{"formula": "Y2VPO8", "sg": "I-4m2", "case": "biaxial ε∥ = -2%, (001) plane", "xc": "GLLB-SC", "computed energy band gap [eV]": 4.9}
{"formula": "LiSe2NbO7", "sg": "Cmcm", "xc": "vdW-DF-cx", "computed energy band gap [eV]": 2.3}
{"formula": "monoclinic barium bismuthate", "sg": "C2/m", "case": "biaxial ε∥ = +2.4%, (010) plane", "xc": "r²SCAN", "computed energy band gap [eV]": 0.2}
{"formula": "InAl2N3", "sg": "P3m1", "case": "-3% strain along the [1-100] axis, no transverse cell relaxation", "xc": "HSE06@PBE", "computed energy band gap [eV]": 1.5}
{"formula": "alpha-silicon nitride", "case": "shear strain of +3.6% between the [0001] and [1-100] directions", "xc": "PBEsol", "computed energy band gap [eV]": 4.4, "lab value": "unstrained Si3N4 (P31c): optical gap 5.6 eV (powder, diffuse reflectance edge)"}
{"formula": "lithium chloride", "sg": "Pm-3m", "xc": "rev-vdW-DF2", "computed energy band gap [eV]": 4.4, "lab value": "LiCl (Fm-3m): band gap 9.4 eV"}
{"formula": "ordered Si0.5Ge0.5", "sg": "Pmma", "case": "biaxial ε∥ = -2%, (010) plane", "xc": "HSE06", "remark": "doubtful: the step to a band edge, which was taken from another method's bands, may not hold here", "computed energy band gap [eV]": 0.7, "lab value": "Si0.5Ge0.5 (alloy, amorphous): optical gap 1.43 eV (film, hydrogenated a-Si,Ge:H, about 50 at.% Ge, magnetron sputtered, Tauc plot)"}
{"formula": "ordered HgTe0.5S0.5", "sg": "Imma", "xc": "PBE", "computed energy band gap [eV]": 1.6}
{"formula": "LiCuO", "sg": "C2/c", "case": "under 2.5 GPa", "xc": "PBEsol+D3(BJ)", "computed energy band gap [eV]": 0.2}
{"formula": "anti-rutile dititanium nitride", "xc": "r2SCAN+rVV10", "computed energy band gap [eV]": 0.0}
{"formula": "Y3TaO7", "sg": "C2221", "xc": "HSE06@PBE", "computed energy band gap [eV]": 5.5}
{"formula": "Tl3AsS3", "sg": "R3m", "case": "+2% biaxial strain in (11-20), no Poisson relaxation", "xc": "GW (G₀W₀@PBE)", "computed energy band gap [eV]": 1.5}